Computed values

[DFT-PBE] cubic Ga2PtLi [Fm-3m, no. 225]: density = 9.63 g/cm³, energy above competing phases = -52 meV/atom, cohesive energy = 3.71 eV/atom, states at Fermi level = 0.23 per eV per atom
[DFT-r2SCAN] rhombohedral Os7Ru2Ti6Ge5 [R3m, no. 160]: formation energy = -0.50 eV/atom
[r2SCAN+rVV10] tetragonal RbBr2 [I4/mmm, no. 139]: density = 3.56 g/cm³, energy above competing phases = 30 meV/atom, cohesive energy = 2.61 eV/atom
[rev-vdW-DF2] monoclinic GeH2Br2 [P21, no. 4]: formation energy = -0.26 eV/atom
[DFT-HSE06] triclinic AlScTlF7 [P-1, no. 2]: computed band gap = 5.56 eV
[DFT-r2SCAN] tetragonal Ga3NiLa [I4mm, no. 107]: net magnetic moment = 0.00 μB/atom
[r2SCAN+rVV10] MoO2F2 [R3]: formation energy = -2.40 eV/atom; vs experimental value: MoO2F2 (phase not stated): formation enthalpy -1200 kJ/mol (298 K)
[DFT-PBE] monoclinic BaI2O6 [C2/c, no. 15]: formation energy = -1.01 eV/atom; vs experimental value: formation enthalpy -997.5 kJ/mol (298 K)
[r2SCAN+D4] tetragonal B5H9 [I4mm, no. 107]: formation energy = -0.04 eV/atom
[r2SCAN+rVV10] triclinic TlSbTe2 [P-1, no. 2]: volume = 33.8 Å³/atom; vs experimental value: TlSbTe2 (R-3m): volume 32.93 Å³/atom (diffraction)
[r2SCAN+rVV10] triclinic AgSbSeS [P-1, no. 2]: computed least direct gap = 1.30 eV
[DFT-HSE06] monoclinic Tm2Ba3O6 [C2/m, no. 12]: volume = 18.3 Å³/atom
[DFT-PBE] monoclinic NbCoO4 [C2/m, no. 12]: formation energy = -1.95 eV/atom
[DFT-r2SCAN] tetragonal Th2FeLaN5 [I4/mcm, no. 140] (remark: the magnetic order is undecided): largest atomic moment = 2.56 μB, magnetisation = 0.00 T, size of the spin polarisation at Fermi level = 0.0 %
[DFT-r2SCAN] tetragonal NbMnO4 [I-4m2, no. 119]: net magnetic moment = 0.33 μB/atom
[DFT-r2SCAN] orthorhombic VSb [Cmcm, no. 63]: formation energy = -0.28 eV/atom